C10H8N4 (P-1): calculated and measured properties

### Volume
| source | value | notes |
|---|---|---|
| lab | 10.44 Å³/atom | 298 K, diffraction |
| lab | 10.21 Å³/atom | 190 K, diffraction |
| r2SCAN+rVV10 | 9.6 Å³/atom | calculated |